Computed values

1. LaYH6O6 (space group P-6), +2.4% biaxial strain in the (0001) plane, other dimensions held: DFT-PBE computed VBM–CBM gap 3.71 eV
2. Ti₂CN (space group R-3m, no. 166), uniaxial [1-100] strain of -2.4%: PET-OMat-S (machine-learned potential) average volume per atom 9.8 Å3/atom
3. Cs₂Ge₂Cl₃I₃ (space group P-4m2, no. 115): DFT-PBE harmonic mean of the directional hole effective masses 0.092 m_e
4. ZrMoO₅ (space group I4mm, no. 107), external pressure of 8 GPa: DFT (LDA) conduction-band effective mass 0.38 m_e
5. SrPbF4 (space group P4/mmm): GW (G₀W₀@PBE) computed VBM–CBM gap 6.59 eV
6. LuYNi₄Si₄ (space group C2/m, no. 12), -0.75% biaxial strain parallel to (001): DFT-PBEsol a 10.10 Å, lattice parameter b 3.876 Å, c lattice constant 7.839 Å, ρ 7.145 g/cm³, nearest-neighbor distance averaged over all atoms 2.404 Å, minimum first-shell distance around Si 2.255 Å
7. VMnFe4 (space group P-6m2), +3% biaxial strain in the (0001) plane, other dimensions held: WC (remark: doubtful) maximum local spin moment 3.263 μB
8. TiTaNb₂Co₄ (space group Amm2, no. 38), uniaxial [001] strain of +1.6%: DFT-PBE mean density of states in a window of roughly ±0.2 eV centred on EF 0.934 states/eV per atom
9. Sr₂HfTiO₆ (space group Amm2, no. 38): DFT (LDA) (remark: doubtful) harmonic mean of the directional hole effective masses 1.305 m_e
10. HgGa₂S₄ (space group Ama2, no. 40), +2.4% biaxial strain parallel to (001): PET-OMAD-S (machine-learned potential) E_strain 3.161 meV per atom, half-trace of the in-plane stress tensor (compression negative) 0.952 GPa
11. TaNb2C3 (space group Immm), +1.5% biaxial strain in the (001) plane, other dimensions held: SevenNet-0 (machine-learned potential) E_strain 10.32 meV per atom, half-trace of the in-plane stress tensor (compression negative) 9.433 GPa
12. Co3NiSi8 (space group Cmmm), +2% uniaxial strain along [100]: DFT-PBE distance from Co to its farthest first-shell neighbor 2.343 Å, average transverse strain -0.580 %
13. LaCuNCl (space group R3m, no. 160), external pressure of 6 GPa: DFT-PBEsol average volume per atom 20.8 Å3/atom
14. TaPbSe₂ (space group P-6m2, no. 187): DFT-PBE frequency of the lowest Γ-point optical mode (negative values denote imaginary frequencies) 20.50 cm-1
15. Sb₂Se₂Te, nanosheet, biaxially strained in plane by -3%: DFT-PBE electron affinity (EA) 4.35 eV
16. SnSi₅C₆ (space group Cm, no. 8), -3.6% biaxial strain parallel to (001): hybrid DFT (HSE06) computed VBM–CBM gap 2.65 eV
17. MgTiO3 (space group Pm-3m), at 8 GPa: PBEsol+U average volume per atom 10.9 Å3/atom [experimental value: MgTiO3 (R-3) at ambient pressure: volume = 10.26 Å³/atom (diffraction)]
18. Te-I: DFT (LDA) (remark: doubtful) elastic stiffness coefficient c44 50.36 GPa, Hill-averaged Poisson ratio 0.240 [experimental value: C44 = 31.2 GPa (trigonal, single crystal, constant electric field), Poisson's ratio = 0.33 (hexagonal)]
19. Mn₂CoNiSb₂ (space group R3m, no. 160): PW91 computed VBM–CBM gap 0.00 eV
20. Pt3Pd3GeSi2 (space group Amm2), +1.2% biaxial strain in the (001) plane: rSCAN average volume per atom 14.9 Å3/atom
21. PtCo₆CuAl₈ (space group Pmmm, no. 47): SevenNet-l3i5 (machine-learned potential) formation energy per atom -0.65 eV per atom
22. TiSnS₄ (space group P3m1, no. 156), external pressure of 0.5 GPa: PBE+D3(BJ) relative volume change -1.406 %
23. ZrNb₅ (space group P2/m, no. 10), uniaxial [010] strain of -0.75%: ADP (force field) E_strain 0.332 meV per atom, uniaxial tensile stress (negative in compression) -0.762 GPa
24. AuAgHg₂ (space group Pmm2, no. 25), -2.25% biaxial strain parallel to (001): vdW-DF-cx electronic DOS g(EF) 0.324 states/eV per atom